First-principles data

Compound, Symmetry, Case, measured, Functional, Result
LaNbO4, No. 141, -, "LaNbO4 (C2/c): optical gap = 4.35 eV (from a fit that allows for excitons, at an unstated temperature, by diffuse reflectance, on a powder)", r2SCAN+rVV10, computed bandgap 4.7 eV
MgHf2O5, No. 63, -, -, r2SCAN, volume per atom 13 Å³ per atom
V4Ni12Cu3Zn, No. 11, "(001) face, non-spin-polarized", -, r2SCAN, surface energy per unit area 1.5 J m⁻²
Mg10VO12, No. 5, -, -, r2SCAN+U, K0 154 GPa
HfGeSi, No. 63, "(021) face, slab: large", -, r2SCAN, H adsorption energy (r2SCAN) -0.53 eV
ReAg6Al2, I4/mmm, (109) surface, -, PBEsol, surface energy per unit area 1.2 J m⁻²
D03 Ta3W, -, -, -, r2SCAN, shear modulus G 74 GPa; Young modulus 200 GPa
gupeiite (Fe3Si), -, -, volume = 11.34 Å³/atom (diffraction), r2SCAN, volume per atom 11 Å³ per atom